DFT results

Formula & Space group & lab value & Theory & Calculated lowest direct bandgap [eV] & Calculated band gap with SOC [eV] \\
\hline
tetragonal AgBF$_{4}$ & I$\bar{4}$ & - & HSE06 & 5.19 & 5.08 \\
orthorhombic GeS & Pnma & smallest direct gap = 1.6 eV (single crystal, room-temperature absorption), band gap = 1.69 eV (orthorhombic layered, 80 K, optical absorption) & HSE06 & 1.58 & 1.01 \\
rhombohedral Ga$_{4}$HgAs$_{4}$Se & R3m & - & HSE06 & 0.99 & 0.86 \\
monoclinic GeSi$_{5}$ & C2 & - & HSE06 & 2.49 & 2.01 \\